Computed values

1. Y4AsP2Se [P2/m], +1.5% isotropic strain within the (001) plane: PBEsol density of states within about 0.2 eV of the Fermi level 0.213 states/eV per atom, energy relative to the unstrained cell 4.931 meV/atom, mean in-plane stress, positive in tension 2.289 GPa
2. Sn4CdTe5 [I4/m]: HISS density of states within about 0.2 eV of the Fermi level 0.069 states/eV per atom
3. ZnNiRuZr [Pmmm]: vdW-DF density of states within about 0.2 eV of the Fermi level 0.201 states/eV per atom, mean Fermi velocity 4.546 10⁵ m/s
4. Zn2Ag2Eu [I4/mmm]: r²SCAN density of states within about 0.2 eV of the Fermi level 0.711 states/eV per atom, spin polarisation near the Fermi level 37.59 %, largest spin moment on one atom 6.927 μB
5. MnTeF [P3m1], on the lattice of MnSeF: r2SCAN+rVV10 density of states within about 0.2 eV of the Fermi level 0.261 states/eV per atom, mean Fermi velocity 7.193 10⁵ m/s, spin polarisation near the Fermi level 33.21 %, largest spin moment on one atom 4.120 μB
6. NiRuZrSi2 [I-4m2]: HSE06 density of states within about 0.2 eV of the Fermi level 0.340 states/eV per atom
7. rock-salt ZnTe: AM05 density of states within about 0.2 eV of the Fermi level 0.489 states/eV per atom, mean Fermi velocity 6.349 10⁵ m/s
8. Al4Se3S2 [C2/m]: HSE12s density of states within about 0.2 eV of the Fermi level 0.213 states/eV per atom
9. YMn2Si2 [I4/mmm]: HSE06 density of states within about 0.2 eV of the Fermi level 0.243 states/eV per atom, spin polarisation near the Fermi level -28.56 %, largest spin moment on one atom 4.068 μB; vs experiment: ordered moment = 2.4 μB (for Mn, 80 K, neutron powder diffraction)
10. InCu2Ag [Ama2]: SCAN density of states within about 0.2 eV of the Fermi level 0.307 states/eV per atom
11. Zr5In [Cmmm]: r²SCAN (remark: doubtful: the average over energy may be far from the value at the Fermi level itself, and can even change the other way) density of states within about 0.2 eV of the Fermi level 1.106 states/eV per atom
12. GaTi2N [R3m]: MS2 density of states within about 0.2 eV of the Fermi level 0.442 states/eV per atom, mean Fermi velocity 3.598 10⁵ m/s
13. Zr2Ti3VO2 [Imm2], -2.4% uniaxial strain along [010]: WC density of states within about 0.2 eV of the Fermi level 0.651 states/eV per atom
14. Nb3S5Se [P3m1]: r2SCAN+D3(BJ) density of states within about 0.2 eV of the Fermi level 0.928 states/eV per atom
15. SrAg2PbS4 [I-42m]: PBEsol density of states within about 0.2 eV of the Fermi level 0.529 states/eV per atom
16. InCu2 [Cmcm], +1.5% isotropic strain within the (001) plane: MS-B86bl density of states within about 0.2 eV of the Fermi level 0.277 states/eV per atom